First-principles data

Q: What does PET-OMAD-S (machine-learned potential) give for Sn3Ge4Si5 (space group P3m1)?
A: The bulk modulus B_0 is 63 GPa.

Q: What does PET-MAD-S 1.6 (machine-learned potential) give for Li2InAl (space group Fm-3m)?
A: The bulk modulus B_0 is 39 GPa.

Q: What does PBEsol give for CdHgSeTe (space group P3m1)?
A: The bulk modulus B_0 is 46 GPa.

Task: estimate the MACE-MPA-0 (machine-learned potential) result for antiperovskite Sr3SnO (space group Pm-3m).
Answer: bulk modulus B_0 46 GPa

Q: What does PBEsol give for Ga3PAs2 (space group Imm2)?
A: The bulk modulus B_0 is 74 GPa.

Task: estimate the PBE+U result for cubic perovskite lead zirconium oxide.
Answer: bulk modulus B_0 156 GPa
Experiment gives PbZrO3 (orthorhombic perovskite, Pbam) a bulk modulus of 154 GPa.

Q: What does LDA give for LiAuS2 (space group Pnnm)?
A: The bulk modulus B_0 is 53 GPa.

Q: What does MACE-MPA-0 (machine-learned potential) give for InSc5N6 (space group P-3m1)?
A: The bulk modulus B_0 is 184 GPa.

Q: What does MACE-MPA-0 (machine-learned potential) give for Na3H6NbO7 (space group R3)?
A: The bulk modulus B_0 is 38 GPa.

Q: What does SevenNet-l3i5 (machine-learned potential) give for Sc2TiAlO6 (space group P4/mmm)?
A: The bulk modulus B_0 is 193 GPa.

Q: What does MACE-MPA-0 (machine-learned potential) give for SnGeSi3 (space group R3m)?
A: The bulk modulus B_0 is 73 GPa.

Task: estimate the SevenNet-0 (machine-learned potential) result for TiCuAl2 (space group P4/mmm) (fixed CoCuAl2 cell) (remark: doubtful: it relaxed to a cell whose proportions differ from the given one's by over 8%).
Answer: bulk modulus B_0 229 GPa

Task: estimate the Stillinger-Weber (force field) result for CdHgZnSe3 (space group P3m1).
Answer: bulk modulus B_0 57 GPa

Q: What does PET-OMat-S (machine-learned potential) give for FeCo2Mn (space group C2/m)?
A: The bulk modulus B_0 is 151 GPa.

Q: What does LAK give for fcc hafnium metal?
A: The bulk modulus B_0 is 108 GPa.
Experimentally, Hf (hexagonal, P63/mmc) has a bulk modulus of 110 GPa.

Q: What does PET-MAD-S 1.6 (machine-learned potential) give for TiWSi4 (space group F222)?
A: The bulk modulus B_0 is 172 GPa.

Q: What does PBE give for Mg3CdZn2Se6 (space group P3m1)?
A: The bulk modulus B_0 is 48 GPa.

Task: estimate the PET-MAD-S 1.6 (machine-learned potential) result for In2GaPSb2 (space group P3m1).
Answer: bulk modulus B_0 50 GPa

Q: What does PBEsol give for rocksalt tin(II) selenide (space group Fm-3m)?
A: The bulk modulus B_0 is 57 GPa.
Measurements on SnSe (alpha-SnSe, GeS type, orthorhombic Pnma) find a bulk modulus of 31.1 GPa (synchrotron powder XRD in DAC).

Task: estimate the AM05 result for InLiO (space group P4/mmm).
Answer: bulk modulus B_0 73 GPa

Q: What does EAM (force field) give for Fe9NiPd2 (space group P4/mmm) (remark: doubtful: it relaxed to a cell whose proportions differ from the given one's by over 8%)?
A: The bulk modulus B_0 is 174 GPa.

Q: What does vdW-DF-cx give for PbZnSSe (space group R3m)?
A: The bulk modulus B_0 is 71 GPa.

Q: What does PBE give for Ru (space group Fm-3m)?
A: The bulk modulus B_0 is 306 GPa.
Experiment gives Ru (phase not stated) a bulk modulus of 314.7 GPa (single crystal, 73 K, Reuss value from single-crystal elastic constants).

Task: estimate the PBEsol result for TiTaSi2 (space group P-6m2).
Answer: bulk modulus B_0 170 GPa